Relaxed structures from a DFT study of Li on In's site in InN (P63mc)

They can include metastable forms and reference structures, such as a clean host or a free molecule. Learned potentials proposed many of the starting structures, and made any amorphous part.

A periodic cell (In35LiN36, charge -2), relaxed in r2SCAN with forces of up to 0.27 eV/Å left:
72
Lattice="10.6423 0 0 5.3212 9.2165 0 0 0 11.4437" pbc="T T T"
N 10.641 2.042 2.096
N 3.556 2.047 2.159
N 7.09 2.044 2.159
N 5.326 5.119 2.168
N 8.869 5.119 2.159
N 12.422 5.12 2.159
N 7.1 8.186 2.157
N 10.644 8.188 2.156
N 14.188 8.184 2.159
In 1.73 1.049 2.785
In 5.322 1.023 2.839
In 8.913 1.046 2.788
In 10.646 4.039 2.784
In 3.545 4.09 2.84
In 7.105 4.088 2.84
In 5.324 7.176 2.84
In 8.866 7.163 2.836
In 12.42 7.162 2.837
N 1.787 1.027 4.989
N 5.33 1.027 5.02
N 8.872 1.025 4.991
N 3.558 4.101 5.019
N 7.106 4.098 5.019
N 10.653 4.104 4.988
N 5.33 7.175 5.019
N 8.877 7.171 5.018
N 12.424 7.17 5.018
In 3.546 2.046 5.71
In 7.115 2.044 5.711
In 10.651 2.052 5.684
In 5.333 5.127 5.707
In 8.892 5.118 5.71
In 12.415 5.118 5.71
In 7.106 8.212 5.71
In 10.651 8.195 5.716
In 14.197 8.21 5.71
N 10.642 2.045 7.84
N 3.541 2.043 7.878
N 7.101 2.041 7.879
N 5.324 5.12 7.877
N 8.879 5.113 7.879
N 12.412 5.113 7.878
N 7.096 8.202 7.878
N 10.642 8.188 7.888
N 14.189 8.198 7.878
In 1.746 1.041 8.647
In 5.319 1.028 8.587
In 8.894 1.037 8.643
In 3.546 4.092 8.577
In 7.101 4.091 8.577
In 10.645 4.061 8.648
In 5.322 7.174 8.576
In 8.86 7.162 8.59
In 12.422 7.161 8.588
N 3.568 4.106 10.743
N 7.1 4.103 10.744
N 5.331 7.169 10.742
N 5.329 1.04 10.754
N 1.738 1.065 10.773
N 8.923 1.056 10.772
N 10.659 4.037 10.775
N 8.866 7.163 10.755
N 12.436 7.163 10.755
In 3.504 2.04 11.418
In 7.157 2.037 11.418
Li 10.634 2.049 11.433
In 5.335 5.129 11.435
In 8.923 5.081 11.417
In 12.389 5.081 11.418
In 10.651 8.194 11.419
In 7.091 8.257 11.417
In 14.213 8.252 11.419

A periodic cell (In35LiN36), relaxed in r2SCAN with forces of up to 0.99 eV/Å left:
72
Lattice="10.6423 0 0 5.3212 9.2165 0 0 0 11.4437" pbc="T T T"
In 5.293 5.012 0.047
In 7.03 8.135 0.03
In 14.294 8.095 0.049
In 10.636 8.19 0.019
In 6.862 2.162 0.086
Li 10.694 2.361 0.176
N 10.645 2.08 2.117
N 3.548 2.045 2.156
N 7.099 2.035 2.18
N 5.333 5.088 2.208
N 8.857 5.147 2.167
N 12.435 5.155 2.156
N 7.079 8.193 2.183
N 10.645 8.195 2.183
N 14.206 8.192 2.187
In 8.934 1.046 2.823
In 1.73 1.051 2.823
In 10.651 4.101 2.796
In 5.297 1.018 2.879
In 3.527 4.087 2.858
In 7.125 4.105 2.895
In 5.327 7.145 2.886
In 8.862 7.182 2.87
In 12.422 7.18 2.878
N 1.783 1.043 5.009
N 8.875 1.043 5.006
N 5.333 1.053 5.047
N 3.547 4.116 5.033
N 10.655 4.175 4.976
N 5.333 7.177 5.048
N 8.873 7.202 5.038
N 12.436 7.207 5.047
N 7.116 4.104 5.06
In 10.65 2.122 5.608
In 3.543 2.07 5.711
In 7.12 2.054 5.735
In 5.325 5.126 5.721
In 8.893 5.153 5.728
In 12.422 5.153 5.729
In 7.098 8.224 5.72
In 10.652 8.213 5.726
In 14.214 8.226 5.73
N 10.634 2.189 7.745
N 7.113 2.05 7.939
N 3.532 2.066 7.896
N 5.318 5.117 7.888
N 8.861 5.165 7.896
N 12.428 5.172 7.9
N 7.083 8.235 7.899
N 10.645 8.215 7.896
N 14.222 8.241 7.917
In 1.689 1.111 8.485
In 8.964 1.106 8.503
In 5.304 1.038 8.58
In 3.536 4.119 8.595
In 7.102 4.124 8.567
In 10.644 4.159 8.634
In 5.333 7.16 8.603
In 8.858 7.211 8.584
In 12.435 7.22 8.585
N 0.583 0.51 10.338
N 9.944 0.736 10.561
N 7.129 4.081 10.739
N 5.268 1.02 10.752
N 3.523 4.038 10.759
N 10.652 4.131 10.768
N 5.33 6.976 10.765
N 8.84 7.214 10.755
N 12.457 7.245 10.762
In 3.356 1.972 11.416
In 8.908 5.13 11.441
In 12.406 5.136 11.428

A periodic cell (In35LiN36, atomic moments summing to 1.5 μB), relaxed in r2SCAN with forces of up to 0.11 eV/Å left:
72
Lattice="10.6423 0 0 5.3212 9.2165 0 0 0 11.4437" pbc="T T T"
Li 10.686 2.052 0.004
N 10.638 2.059 2.125
N 3.554 2.052 2.155
N 7.089 2.054 2.162
N 5.323 5.122 2.164
N 8.866 5.127 2.162
N 12.424 5.126 2.163
N 7.098 8.191 2.154
N 10.646 8.194 2.16
N 14.192 8.191 2.16
In 1.746 1.042 2.787
In 5.32 1.025 2.85
In 8.895 1.043 2.8
In 10.641 4.068 2.809
In 5.326 7.173 2.849
In 8.867 7.171 2.847
In 3.547 4.096 2.853
In 7.099 4.1 2.853
In 12.418 7.169 2.852
N 1.782 1.027 4.982
N 5.328 1.028 5.023
N 8.877 1.027 4.994
N 3.553 4.1 5.024
N 7.105 4.1 5.026
N 10.651 4.102 5.002
N 5.329 7.171 5.019
N 8.876 7.171 5.022
N 12.423 7.171 5.026
In 3.546 2.048 5.704
In 7.111 2.049 5.705
In 10.655 2.05 5.679
In 5.329 5.124 5.71
In 8.886 5.121 5.711
In 12.416 5.119 5.71
In 7.102 8.206 5.701
In 10.648 8.196 5.713
In 14.199 8.202 5.702
N 10.652 2.036 7.846
N 3.55 2.042 7.876
N 7.105 2.041 7.881
N 5.326 5.117 7.881
N 8.883 5.109 7.887
N 12.413 5.11 7.888
N 7.101 8.191 7.872
N 10.647 8.189 7.886
N 14.191 8.191 7.877
In 1.77 1.022 8.612
In 5.326 1.022 8.574
In 8.894 1.028 8.586
In 3.551 4.09 8.571
In 7.101 4.093 8.572
In 10.647 4.057 8.608
In 5.328 7.169 8.566
In 8.871 7.162 8.576
In 12.419 7.161 8.576
N 1.775 1.026 10.745
N 5.331 1.034 10.75
N 8.844 1.008 10.733
N 3.56 4.101 10.741
N 7.099 4.104 10.743
N 5.329 7.164 10.737
N 8.872 7.168 10.747
N 10.647 4.103 10.753
N 12.427 7.165 10.751
In 3.513 2.054 11.43
In 7.126 2.069 11.442
In 5.33 5.125 11.439
In 8.892 5.105 11.435
In 12.411 5.09 11.44
In 7.09 8.226 11.423
In 10.646 8.195 11.432
In 14.218 8.205 11.438

A periodic cell (In35LiN36, charge +2), relaxed in r2SCAN with forces of up to 0.64 eV/Å left:
72
Lattice="10.6423 0 0 5.3212 9.2165 0 0 0 11.4437" pbc="T T T"
N 10.773 2.018 0.845
N 10.662 2.064 1.987
N 3.554 2.039 2.09
N 7.112 2.052 2.12
N 5.338 5.112 2.13
N 8.874 5.105 2.121
N 12.451 5.097 2.124
N 7.11 8.191 2.082
N 10.67 8.179 2.123
N 14.235 8.18 2.122
In 5.339 1.011 2.801
In 3.579 4.085 2.832
In 7.098 4.096 2.834
In 5.351 7.146 2.83
In 8.891 7.158 2.799
In 12.449 7.153 2.801
In 2.098 0.834 3.002
In 8.599 0.849 2.977
In 10.66 4.425 2.983
N 5.333 1.01 4.971
N 3.572 4.074 4.994
N 7.109 4.087 4.99
N 5.352 7.155 4.992
N 8.887 7.16 4.968
N 12.441 7.157 4.968
N 1.791 1.009 5.068
N 8.895 1.018 5.052
N 10.663 4.081 5.061
In 3.597 2.055 5.737
In 7.081 2.061 5.714
In 5.341 5.109 5.705
In 8.851 5.125 5.719
In 12.477 5.127 5.717
In 7.117 8.141 5.736
In 14.22 8.144 5.713
In 10.668 8.177 5.688
In 10.667 2.038 5.773
N 3.571 2.029 7.886
N 7.096 2.044 7.853
N 5.341 5.104 7.87
N 8.87 5.115 7.858
N 12.464 5.12 7.857
N 7.127 8.171 7.884
N 10.672 8.171 7.854
N 14.219 8.151 7.852
N 10.681 2.026 7.976
In 8.832 0.968 8.529
In 10.672 4.152 8.532
In 1.838 0.977 8.605
In 5.348 0.994 8.562
In 3.573 4.084 8.568
In 7.109 4.082 8.57
In 5.345 7.146 8.566
In 8.908 7.15 8.571
In 12.442 7.156 8.578
Li 10.416 2.179 10.44
N 5.327 1.002 10.729
N 8.847 0.993 10.665
N 3.561 4.039 10.74
N 7.103 4.083 10.734
N 10.651 4.141 10.673
N 12.468 7.141 10.742
N 5.375 7.181 10.738
N 8.885 7.164 10.736
In 3.517 1.97 11.34
In 7.143 8.269 11.335
In 7.144 2.026 11.368
In 5.341 5.111 11.405
In 8.9 5.087 11.374
In 12.408 5.075 11.373
In 10.684 8.163 11.386
In 14.232 8.225 11.371

A periodic cell (In35LiN36, charge -1, atomic moments summing to 0.7 μB), relaxed in r2SCAN with forces of up to 0.15 eV/Å left:
72
Lattice="10.6423 0 0 5.3212 9.2165 0 0 0 11.4437" pbc="T T T"
Li 10.702 2.098 0.034
N 10.643 2.046 2.116
N 3.558 2.054 2.154
N 7.097 2.055 2.16
N 5.33 5.124 2.16
N 8.875 5.129 2.155
N 12.426 5.125 2.154
N 7.107 8.192 2.155
N 10.652 8.198 2.154
N 14.197 8.19 2.16
In 1.738 1.047 2.794
In 5.324 1.029 2.844
In 8.912 1.047 2.808
In 3.551 4.099 2.842
In 7.11 4.103 2.845
In 10.647 4.051 2.792
In 5.335 7.176 2.844
In 8.875 7.17 2.841
In 12.423 7.166 2.842
N 1.789 1.029 4.993
N 5.332 1.032 5.019
N 8.875 1.028 5.004
N 3.559 4.104 5.016
N 7.107 4.103 5.018
N 10.654 4.108 4.991
N 5.333 7.175 5.017
N 8.88 7.176 5.016
N 12.427 7.174 5.017
In 3.549 2.052 5.703
In 7.114 2.052 5.704
In 10.658 2.06 5.678
In 5.333 5.128 5.707
In 8.893 5.124 5.704
In 12.417 5.121 5.703
In 7.108 8.212 5.704
In 10.654 8.199 5.709
In 14.201 8.207 5.703
N 10.655 2.053 7.844
N 3.555 2.051 7.875
N 7.106 2.051 7.879
N 5.332 5.124 7.878
N 8.884 5.123 7.873
N 12.424 5.121 7.875
N 7.106 8.201 7.874
N 10.653 8.197 7.882
N 14.2 8.198 7.877
In 1.766 1.038 8.615
In 5.329 1.031 8.574
In 8.903 1.04 8.577
In 3.554 4.1 8.57
In 7.111 4.103 8.567
In 10.652 4.081 8.624
In 5.335 7.176 8.567
In 8.874 7.17 8.581
In 12.428 7.167 8.576
N 1.777 1.035 10.743
N 5.34 1.042 10.748
N 8.834 1.003 10.722
N 3.566 4.108 10.739
N 7.104 4.113 10.738
N 10.652 4.078 10.75
N 5.339 7.172 10.738
N 8.88 7.174 10.749
N 12.438 7.173 10.748
In 3.513 2.057 11.426
In 7.13 2.079 11.441
In 5.335 5.132 11.433
In 8.919 5.103 11.421
In 12.397 5.087 11.423
In 7.105 8.24 11.421
In 10.655 8.199 11.424
In 14.226 8.206 11.438

A periodic cell (In35LiN36, charge +1, atomic moments summing to 0.7 μB), relaxed in r2SCAN with forces of up to 0.75 eV/Å left:
72
Lattice="10.6423 0 0 5.3212 9.2165 0 0 0 11.4437" pbc="T T T"
N 10.785 1.978 1.028
N 3.553 2.027 2.082
N 7.1 2.054 2.114
N 5.325 5.115 2.122
N 8.861 5.115 2.112
N 12.428 5.085 2.127
N 7.113 8.197 2.072
N 10.671 8.175 2.117
N 14.224 8.193 2.126
N 10.741 1.998 2.231
In 5.33 1.008 2.793
In 3.567 4.073 2.815
In 7.091 4.097 2.817
In 12.445 7.146 2.796
In 5.351 7.158 2.811
In 8.884 7.167 2.788
In 8.656 0.906 2.944
In 10.629 4.325 2.938
In 2 0.886 2.968
N 5.343 1.012 4.965
N 8.906 1.021 5.043
N 3.577 4.07 4.984
N 7.113 4.089 4.978
N 10.666 4.076 5.043
N 5.361 7.16 4.979
N 8.891 7.163 4.961
N 12.445 7.157 4.963
N 1.813 1.005 5.07
In 3.599 2.045 5.734
In 7.095 2.059 5.7
In 5.343 5.112 5.687
In 8.863 5.126 5.698
In 12.472 5.121 5.697
In 7.126 8.155 5.733
In 10.672 8.179 5.677
In 14.225 8.152 5.698
In 10.689 2.033 5.766
N 7.106 2.041 7.842
N 8.874 5.113 7.84
N 12.463 5.114 7.84
N 10.675 8.169 7.844
N 14.219 8.153 7.84
N 3.573 2.022 7.888
N 5.341 5.104 7.855
N 7.126 8.175 7.884
N 10.697 2.018 7.955
In 8.857 0.977 8.53
In 10.673 4.132 8.531
In 5.356 0.993 8.558
In 3.572 4.079 8.556
In 7.113 4.082 8.554
In 5.345 7.148 8.558
In 8.908 7.147 8.563
In 12.446 7.149 8.568
In 1.835 0.979 8.659
N 10.649 4.17 10.649
N 5.324 1.006 10.724
N 8.831 0.985 10.653
Li 10.359 2.225 10.661
N 3.558 4.042 10.729
N 7.102 4.086 10.719
N 12.471 7.14 10.734
N 5.37 7.184 10.731
N 8.879 7.177 10.727
In 3.502 1.968 11.336
In 7.136 8.291 11.327
In 7.142 2.027 11.365
In 5.339 5.112 11.397
In 8.902 5.099 11.366
In 12.4 5.074 11.374
In 10.686 8.163 11.38
In 14.227 8.231 11.375

A periodic cell (In69LiN70, charge +2), relaxed in r2SCAN with forces of up to 0.44 eV/Å left:
140
Lattice="10.6423 6.1444 -5.7219 3.5474 12.2887 5.7219 12.4161 -3.0722 5.7219" pbc="T T T"
N 10.658 8.198 -3.699
N 8.859 5.096 -3.584
N 12.413 5.129 -3.62
In 7.063 4.047 -2.886
In 10.643 4.1 -2.879
In 8.543 6.993 -2.753
In 12.743 6.984 -2.699
N 7.091 4.101 -0.716
N 10.638 4.109 -0.715
N 14.167 4.113 -0.728
N 17.719 4.106 -0.691
N 8.86 7.169 -0.679
N 15.944 7.185 -0.719
N 14.184 10.237 -0.709
N 10.649 10.258 -0.668
N 12.439 13.327 -0.7
N 12.421 7.168 -0.64
In 3.462 1.96 -0.086
In 7.087 2.054 -0.016
In 10.631 2.052 -0.02
In 14.195 2.06 -0.026
In 5.296 5.088 -0.019
In 8.864 5.092 0.02
In 12.403 5.084 0.043
In 15.948 5.133 -0.026
In 19.531 5.119 -0.048
In 7.055 8.197 0.022
In 10.633 8.202 0.001
In 14.217 8.224 0.049
In 17.732 8.199 -0.008
In 8.835 11.274 0.024
In 12.457 11.292 0.028
In 15.957 11.272 -0.001
In 14.21 14.378 -0.004
N 23.186 5.076 0.882
N 3.548 2.046 2.102
N 7.108 2.067 2.149
N 10.625 2.07 2.141
N 14.21 2.075 2.138
N 1.793 5.14 2.147
N 5.308 5.112 2.149
N 15.934 5.143 2.145
N 19.469 5.135 2.145
N 10.645 14.312 2.145
N 5.311 -1.018 2.158
N 17.735 2.046 2.159
N 8.859 5.127 2.172
N 12.401 5.12 2.189
N 7.091 8.182 2.174
N 10.638 8.193 2.15
N 14.181 8.204 2.198
N 17.727 8.201 2.166
N 21.248 8.206 2.152
N 8.869 11.252 2.175
N 12.424 11.264 2.181
N 15.947 11.266 2.167
N 19.476 11.274 2.164
N 14.195 14.35 2.166
N 17.72 14.319 2.164
In 5.372 1.03 2.833
In 15.956 1.025 2.842
In 12.421 1.1 2.827
In 3.55 4.093 2.849
In 17.666 4.095 2.839
In 21.246 10.287 2.846
In 17.753 16.346 2.826
In 8.874 1.029 2.851
In 7.085 4.105 2.862
In 10.624 4.099 2.882
In 14.183 4.107 2.872
In 5.319 7.155 2.863
In 8.869 7.17 2.866
In 12.406 7.17 2.867
In 15.96 7.176 2.868
In 19.483 7.177 2.865
In 7.104 10.222 2.867
In 10.648 10.236 2.858
In 14.194 10.25 2.9
In 17.713 10.248 2.87
In 8.882 13.299 2.852
In 12.423 13.317 2.854
In 15.952 13.301 2.876
In 19.506 13.316 2.855
In 23.051 7.537 2.978
Li 12.19 -0.893 4.752
N 10.613 -2.051 4.98
N 8.853 1.032 5.023
N 15.932 0.96 5.02
N 12.404 1.059 4.98
N 7.079 4.101 5.025
N 10.624 4.101 5.045
N 14.199 4.092 5.039
N 17.732 4.07 5.011
N 5.312 7.17 5.026
N 8.86 7.176 5.03
N 12.409 7.161 5.028
N 15.971 7.166 5.033
N 19.505 7.158 5.03
N 7.09 10.247 5.036
N 10.645 10.232 5.02
N 17.73 10.247 5.044
N 21.282 10.231 5.017
N 3.588 10.3 5.03
N 8.86 13.308 5.023
N 12.405 13.319 5.016
N 19.513 13.312 5.025
N 23.065 13.306 5.03
N 14.205 10.248 5.071
N 15.961 13.301 5.055
In 5.354 11.389 5.637
In 10.652 2.027 5.683
In 14.155 2.019 5.68
In 8.852 5.124 5.714
In 12.411 5.11 5.714
In 15.966 5.117 5.715
In 7.081 8.19 5.716
In 10.639 8.188 5.723
In 14.185 8.18 5.709
In 17.733 8.199 5.716
In 8.879 11.256 5.71
In 12.408 11.272 5.709
In 19.511 11.268 5.707
In 23.061 11.262 5.697
In 21.29 14.344 5.703
In 24.837 14.384 5.671
In 15.975 11.264 5.79
N 12.41 5.107 7.89
N 15.989 5.137 7.884
N 10.637 8.194 7.893
N 14.186 8.164 7.872
N 17.754 8.193 7.894
N 12.392 11.278 7.871
N 19.524 11.259 7.886
N 15.985 11.259 8.014
In 14.131 10.204 8.549
In 14.22 4.149 8.57
In 12.407 7.162 8.579
In 15.968 7.182 8.574
In 10.634 10.241 8.582
In 17.789 10.218 8.605

A periodic cell (In69LiN70, charge +1, atomic moments summing to 0.7 μB), relaxed in r2SCAN with forces of up to 0.42 eV/Å left:
140
Lattice="10.6423 6.1444 -5.7219 3.5474 12.2887 5.7219 12.4161 -3.0722 5.7219" pbc="T T T"
N 8.859 5.126 -3.555
N 12.418 5.136 -3.6
N 10.738 8.142 -3.436
In 7.072 4.071 -2.866
In 10.645 4.115 -2.868
In 8.608 7.062 -2.758
In 12.648 7.035 -2.694
N 7.085 4.105 -0.696
N 10.637 4.113 -0.7
N 14.166 4.111 -0.71
N 17.707 4.108 -0.678
N 8.859 7.175 -0.658
N 15.942 7.185 -0.702
N 14.18 10.239 -0.695
N 10.643 10.254 -0.65
N 12.431 13.331 -0.684
N 12.428 7.163 -0.596
In 3.441 1.956 -0.062
In 7.078 2.055 0
In 10.628 2.055 -0.009
In 14.193 2.06 -0.009
In 5.288 5.09 -0.002
In 8.861 5.1 0.029
In 15.941 5.134 -0.007
In 19.519 5.121 -0.028
In 7.056 8.198 0.034
In 10.637 8.198 0.025
In 17.727 8.202 0.003
In 8.837 11.273 0.037
In 12.443 11.29 0.033
In 15.95 11.278 0.008
In 14.202 14.385 0.008
In 12.404 5.088 0.06
In 14.211 8.22 0.064
N 23.187 5.051 1.086
N 3.538 2.039 2.124
N 5.314 -1.018 2.173
N 17.729 2.05 2.178
N 7.097 2.065 2.167
N 10.621 2.065 2.151
N 14.206 2.07 2.152
N 1.766 5.125 2.174
N 5.298 5.116 2.169
N 8.856 5.128 2.186
N 12.4 5.115 2.211
N 15.931 5.141 2.167
N 19.462 5.144 2.163
N 7.084 8.191 2.19
N 10.633 8.195 2.179
N 14.181 8.208 2.218
N 17.718 8.207 2.176
N 21.24 8.21 2.168
N 8.864 11.26 2.191
N 12.418 11.27 2.191
N 15.945 11.273 2.177
N 19.48 11.278 2.179
N 10.636 14.328 2.166
N 17.722 14.328 2.178
N 14.189 14.358 2.179
In 5.347 1.032 2.846
In 12.417 1.082 2.848
In 17.742 16.365 2.841
In 8.867 1.031 2.865
In 15.949 1.022 2.863
In 3.536 4.086 2.858
In 7.079 4.106 2.872
In 10.621 4.093 2.894
In 14.18 4.098 2.892
In 17.674 4.098 2.857
In 5.311 7.162 2.874
In 8.861 7.173 2.881
In 12.405 7.169 2.881
In 15.957 7.176 2.885
In 19.476 7.184 2.878
In 7.093 10.236 2.883
In 10.643 10.242 2.874
In 14.19 10.256 2.908
In 17.712 10.253 2.878
In 21.248 10.28 2.864
In 8.87 13.309 2.872
In 12.415 13.325 2.864
In 15.95 13.311 2.884
In 19.505 13.322 2.872
In 23.022 7.436 2.968
N 10.577 -2.058 4.985
Li 12.106 -0.837 5.006
N 8.847 1.037 5.036
N 15.925 0.962 5.043
N 12.395 1.097 4.976
N 7.075 4.108 5.038
N 17.725 4.076 5.031
N 5.308 7.179 5.039
N 8.854 7.187 5.046
N 12.408 7.165 5.044
N 19.498 7.165 5.048
N 10.643 10.239 5.036
N 17.73 10.25 5.049
N 21.278 10.233 5.037
N 7.084 10.26 5.049
N 8.85 13.315 5.04
N 12.4 13.324 5.027
N 19.513 13.314 5.04
N 23.062 13.308 5.046
N 10.615 4.112 5.058
N 14.198 4.096 5.059
N 15.97 7.171 5.051
N 3.583 10.309 5.051
N 14.201 10.253 5.077
N 15.958 13.307 5.059
In 10.648 2.035 5.7
In 14.142 2.017 5.704
In 8.847 5.134 5.73
In 12.409 5.112 5.729
In 15.96 5.123 5.736
In 7.077 8.207 5.73
In 10.639 8.194 5.737
In 14.184 8.188 5.725
In 17.729 8.209 5.742
In 8.875 11.264 5.725
In 12.408 11.277 5.724
In 19.504 11.27 5.732
In 23.056 11.267 5.717
In 5.348 11.412 5.66
In 21.288 14.347 5.721
In 24.832 14.396 5.697
In 15.975 11.268 5.792
N 12.406 5.113 7.905
N 15.972 5.137 7.907
N 10.637 8.197 7.906
N 14.184 8.173 7.886
N 17.744 8.206 7.916
N 12.395 11.28 7.883
N 19.507 11.257 7.908
N 15.988 11.256 7.997
In 14.203 4.129 8.586
In 12.41 7.169 8.597
In 15.961 7.186 8.595
In 10.638 10.246 8.597
In 14.146 10.218 8.575
In 17.771 10.227 8.676

A periodic cell (In35LiN36, charge +2), relaxed in HSE06 with forces of up to 0.49 eV/Å left:
72
Lattice="10.6423 0 0 5.3212 9.2165 0 0 0 11.4437" pbc="T T T"
N 10.817 1.99 0.855
N 10.713 2.044 1.957
N 3.547 2.034 2.091
N 7.115 2.048 2.121
N 5.329 5.106 2.137
N 8.863 5.104 2.121
N 12.436 5.09 2.123
N 7.098 8.202 2.078
N 10.663 8.174 2.131
N 14.22 8.176 2.121
In 5.34 1.015 2.791
In 3.568 4.082 2.833
In 7.091 4.092 2.84
In 5.343 7.147 2.823
In 12.443 7.146 2.8
In 8.874 7.157 2.785
In 2.141 0.807 3.034
In 8.553 0.818 3.003
In 10.646 4.475 3.002
N 5.346 1.021 4.962
N 3.579 4.08 4.993
N 7.119 4.094 4.994
N 5.362 7.164 4.984
N 8.891 7.173 4.959
N 12.448 7.162 4.966
N 1.81 1.014 5.077
N 8.902 1.019 5.058
N 10.667 4.093 5.06
In 3.614 2.063 5.747
In 7.089 2.069 5.72
In 5.347 5.116 5.696
In 8.854 5.139 5.721
In 12.485 5.132 5.722
In 7.121 8.143 5.747
In 14.229 8.14 5.719
In 10.672 8.187 5.678
In 10.676 2.044 5.769
N 10.664 8.168 7.844
N 3.57 2.022 7.895
N 7.09 2.038 7.855
N 5.332 5.1 7.861
N 8.859 5.118 7.856
N 12.455 5.11 7.856
N 14.209 8.14 7.853
N 7.114 8.165 7.893
N 10.676 2.022 7.954
In 8.831 0.961 8.529
In 10.659 4.148 8.535
In 1.826 0.979 8.583
In 5.349 0.987 8.57
In 3.567 4.082 8.568
In 7.101 4.081 8.565
In 5.334 7.137 8.573
In 12.431 7.148 8.569
In 8.903 7.151 8.575
Li 10.4 2.193 10.453
N 5.344 1.006 10.737
N 8.876 1.003 10.661
N 3.557 4.048 10.739
N 7.104 4.089 10.73
N 10.647 4.119 10.668
N 12.461 7.144 10.736
N 5.368 7.181 10.742
N 8.89 7.17 10.741
In 3.537 1.981 11.34
In 7.139 8.263 11.329
In 7.163 2.03 11.361
In 5.341 5.108 11.41
In 8.906 5.089 11.365
In 12.394 5.075 11.364
In 10.685 8.167 11.393
In 14.221 8.233 11.362

A periodic cell (In35LiN36, charge +1, net moment 1 μB), relaxed in HSE06 with forces of up to 0.34 eV/Å left:
72
Lattice="10.6423 0 0 5.3212 9.2165 0 0 0 11.4437" pbc="T T T"
N 10.826 1.956 1.089
N 3.557 2.023 2.087
N 7.103 2.052 2.112
N 5.32 5.111 2.124
N 8.86 5.104 2.111
N 12.423 5.085 2.124
N 7.116 8.182 2.076
N 10.668 8.172 2.119
N 14.217 8.186 2.122
N 10.816 1.98 2.26
In 5.335 1.009 2.79
In 3.561 4.073 2.815
In 7.088 4.096 2.821
In 12.441 7.141 2.796
In 5.346 7.154 2.811
In 8.886 7.153 2.786
In 8.622 0.88 2.949
In 10.627 4.343 2.941
In 2.047 0.85 2.987
N 5.354 1.014 4.962
N 8.908 1.019 5.03
N 3.582 4.074 4.981
N 7.119 4.092 4.98
N 10.672 4.085 5.037
N 5.366 7.163 4.977
N 8.901 7.163 4.959
N 12.453 7.16 4.963
N 1.831 0.999 5.074
In 10.692 2.033 5.738
In 3.612 2.05 5.732
In 7.102 2.062 5.702
In 5.346 5.114 5.685
In 8.869 5.126 5.701
In 12.477 5.124 5.698
In 7.133 8.146 5.735
In 10.678 8.181 5.675
In 14.23 8.152 5.7
N 7.098 2.04 7.841
N 8.864 5.113 7.84
N 12.454 5.111 7.838
N 10.667 8.169 7.842
N 14.212 8.154 7.84
N 3.571 2.024 7.885
N 10.688 2.017 7.909
N 5.331 5.105 7.853
N 7.119 8.17 7.884
In 8.858 0.983 8.534
In 10.662 4.123 8.529
In 1.82 0.987 8.608
In 5.351 0.993 8.557
In 3.563 4.081 8.555
In 7.103 4.083 8.55
In 5.336 7.149 8.558
In 8.903 7.147 8.564
In 12.439 7.148 8.561
N 10.641 4.169 10.639
N 5.326 1.01 10.723
N 8.837 1.006 10.65
Li 10.319 2.259 10.748
N 3.55 4.048 10.728
N 7.096 4.096 10.716
N 12.465 7.149 10.728
N 5.364 7.191 10.73
N 8.882 7.181 10.727
In 3.514 1.978 11.34
In 7.135 8.273 11.332
In 7.138 2.034 11.357
In 5.331 5.116 11.396
In 8.9 5.103 11.358
In 12.388 5.08 11.365
In 10.682 8.17 11.381
In 14.219 8.245 11.365

A periodic cell (In35LiN36, charge -1, net moment 1 μB), relaxed in HSE06 with forces of up to 0.13 eV/Å left:
72
Lattice="10.6423 0 0 5.3212 9.2165 0 0 0 11.4437" pbc="T T T"
In 7.068 2.1 0.015
In 14.217 8.14 0.013
Li 10.893 2.202 0.106
N 3.561 2.053 2.153
N 7.098 2.056 2.171
N 10.65 2.051 2.168
N 5.331 5.125 2.156
N 8.877 5.129 2.159
N 12.428 5.127 2.154
N 7.107 8.193 2.158
N 10.652 8.197 2.15
N 14.199 8.19 2.169
In 1.751 1.046 2.812
In 5.321 1.026 2.845
In 8.913 1.049 2.818
In 3.553 4.098 2.838
In 7.111 4.111 2.848
In 10.65 4.064 2.813
In 5.342 7.174 2.847
In 8.875 7.171 2.841
In 12.418 7.165 2.844
N 1.797 1.029 5.005
N 5.33 1.03 5.016
N 8.875 1.028 5.015
N 3.564 4.106 5.013
N 7.111 4.111 5.017
N 10.658 4.114 5.005
N 5.341 7.175 5.016
N 8.884 7.177 5.017
N 12.426 7.173 5.015
In 3.553 2.055 5.708
In 7.105 2.058 5.687
In 10.664 2.062 5.672
In 5.335 5.129 5.709
In 8.894 5.128 5.711
In 12.424 5.123 5.709
In 7.114 8.212 5.71
In 10.655 8.2 5.713
In 14.203 8.197 5.686
N 10.653 2.052 7.846
N 3.552 2.053 7.874
N 7.091 2.056 7.858
N 5.331 5.124 7.878
N 8.881 5.122 7.876
N 12.425 5.118 7.875
N 7.104 8.2 7.875
N 10.65 8.195 7.884
N 14.196 8.182 7.858
In 8.887 1.033 8.485
In 1.768 1.037 8.62
In 5.322 1.031 8.573
In 3.554 4.098 8.572
In 7.109 4.101 8.565
In 10.651 4.082 8.621
In 5.334 7.177 8.564
In 8.87 7.169 8.586
In 12.424 7.163 8.574
N 8.664 0.905 10.64
N 1.79 1.034 10.739
N 5.337 1.038 10.743
N 3.571 4.109 10.741
N 7.111 4.116 10.735
N 10.659 4.106 10.74
N 5.346 7.174 10.735
N 8.874 7.171 10.749
N 12.433 7.172 10.744
In 3.515 2.046 11.417
In 5.34 5.132 11.428
In 8.925 5.105 11.424
In 12.398 5.092 11.418
In 7.109 8.25 11.424
In 10.648 8.196 11.419
